When a sheet of GaSe is calculated with r2SCAN, the electron affinity is 3.42 eV.

We ran r2SCAN on the niobium phosphide (110) surface [I41md] (7.1 Å film) and found that its calculated band gap is 0.00 eV. As measured, bulk NbP (non-centrosymmetric tetragonal, I41md) has a band gap of 0 eV (metallic, no gap).